Computed values

Within HSE06, Zn<sub>2</sub>PbSeTe<sub>2</sub> (space group Cm) (constrained to the PbCd<sub>2</sub>SeTe<sub>2</sub> lattice) is found to have a computed direct gap E<sub>g</sub>,dir of 1.930 eV.
ZnNiLa<sub>2</sub> (space group Amm2) (-1.5% (001) biaxial strain) was studied in HSE06, where its lowest zone-centre optic mode frequency (negative when imaginary) equals 43.19 1/cm.
Within GW (G0W0 from HSE06), H<sub>2</sub>HgF<sub>4</sub> (space group C2/m) (at 1.5 GPa) is found to have a computed direct gap E<sub>g</sub>,dir of 6.516 eV.
Within r2SCAN, ZrPtO4 (space group I41md) (on the lattice of TiPtO4) is found to have a mean distance to the closest neighbouring atom of 1.936 angstrom and an average distance from the Zr site to its 6 nearest neighbors of 2.012 angstrom.
Cu<sub>5</sub>Ag<sub>3</sub> (space group Cmmm) was studied in HISS, where its volume equals 14 A^3/atom.
Within r2SCAN+SOC, Al<sub>3</sub>PtHf<sub>2</sub> (space group Cmmm) is found to have a density of states within about 0.2 eV of the Fermi energy of 0.464 states/eV per atom.
MgHfCu4 (space group F-43m) was studied in PET-MAD-S 1.6 (machine-learned potential), where its volume equals 14 A^3/atom.
Bi<sub>3</sub>Mn<sub>6</sub>Se<sub>2</sub>S (space group C2/m) was studied in r2SCAN (remark: not the ground state), where its formation energy per atom equals -0.4 eV atom⁻¹.
Y2ScInO (space group P4/mmm) was studied in r2SCAN+rVV10, where its formation energy per atom equals -1.6 eV atom⁻¹.
Ti2InN (space group R-3m) was studied in WC, where its density of states within about 0.2 eV of the Fermi energy equals 0.626 states/eV per atom and its mean Fermi speed equals 2.414 10⁵ m/s.
Within PET-MAD-S 1.6 (machine-learned potential), In<sub>2</sub>Al<sub>3</sub>As<sub>5</sub> (space group Imm2) (remark: without LO-TO splitting) is found to have a highest-frequency Γ mode without LO–TO splitting of 352 1/cm.
In<sub>2</sub>Mg<sub>2</sub>NaBa (space group P-3m1) was studied in PET-OMat-S (machine-learned potential), where its G<sub>H</sub> equals 12.97 GPa, its Hill Young's modulus E<sub>H</sub> equals 33.11 GPa, its second-order elastic constant C<sub>11</sub> equals 50.51 GPa, its second-order elastic constant C<sub>12</sub> equals 19.62 GPa, its second-order elastic constant C<sub>13</sub> equals 14.70 GPa and its second-order elastic constant C<sub>33</sub> equals 31.28 GPa.
Within PBEsol, Pb<sub>2</sub>CdSe<sub>3</sub> (space group P-3m1) is found to have a directionally averaged hole effective mass (harmonic mean) of 0.306 m₀, a G<sub>H</sub> of 23.62 GPa, a Hill Young's modulus E<sub>H</sub> of 62.56 GPa, a second-order elastic constant C<sub>11</sub> of 88.00 GPa and a second-order elastic constant C<sub>12</sub> of 43.87 GPa.
Within MACE-MPA-0 (machine-learned potential), AlRhTi (space group P6<sub>3</sub>/mmc) is found to have a second-order elastic constant C<sub>44</sub> of 17.19 GPa, a Poisson's ratio (Voigt–Reuss–Hill average) of 0.383, a longitudinal wave velocity of the polycrystalline aggregate of 5.648 km/s, a S-wave velocity of the polycrystalline material of 2.462 km/s and a Θ<sub>D</sub> (elastic) of 336.7 K.
Within PBE0, BeCd2S2Se (space group I-4m2) is found to have a computed direct gap E<sub>g</sub>,dir of 2.972 eV.
AlGa<sub>2</sub>InP<sub>4</sub> (space group I-4) was studied in HSE06, where its computed band gap E<sub>g</sub> equals 2.3 eV.
Within HISS, LiRbTeF<sub>6</sub> (space group P312) (remark: without LO-TO splitting) is found to have a highest-frequency Γ mode without LO–TO splitting of 543 1/cm.
Within PET-OMAD-S (machine-learned potential), AlGa<sub>2</sub>PAs<sub>2</sub> (space group Cm) is found to have a G<sub>H</sub> of 38.21 GPa, a Hill Young's modulus E<sub>H</sub> of 96.96 GPa, a Poisson's ratio (Voigt–Reuss–Hill average) of 0.269, a Vickers hardness H<sub>V</sub> from an empirical formula of 5.770 GPa, a longitudinal wave velocity of the polycrystalline aggregate of 5.245 km/s and a S-wave velocity of the polycrystalline material of 2.950 km/s.
Within MACE-MPA-0 (machine-learned potential), BaPbLu4O8 (space group Amm2) is found to have a G<sub>H</sub> of 51.26 GPa, a Hill Young's modulus E<sub>H</sub> of 133.6 GPa, a highest Γ-point phonon frequency of the simulation cell of 562.2 1/cm, a Poisson's ratio (Voigt–Reuss–Hill average) of 0.303, a longitudinal wave velocity of the polycrystalline aggregate of 4.415 km/s and a S-wave velocity of the polycrystalline material of 2.346 km/s.
Within PBEsol, Ga<sub>2</sub>InAg (space group Pmm2) (remark: without LO-TO splitting) is found to have a highest-frequency Γ mode without LO–TO splitting of 147 1/cm.
Within r2SCAN, AlAuNb<sub>4</sub>C<sub>2</sub> (space group P-6m2) is found to have a volume of 15 A^3/atom.
Within SevenNet-0 (machine-learned potential), BiBaAs (space group P2<sub>1</sub>/m) (remark: doubtful) is found to have an incompressibility of 32 GPa.
In the lab, unstrained CaO (Fm-3m) shows a highest zone-centre phonon of 295 cm⁻¹ (infrared dielectric response). Within r2SCAN, CaO (+0.8% (111) biaxial strain) (remark: without LO-TO splitting) is found to have a highest-frequency Γ mode without LO–TO splitting of 276 1/cm.
OsCsF<sub>6</sub> (space group R-3m) was studied in PBEsol, where its volume equals 19 A^3/atom.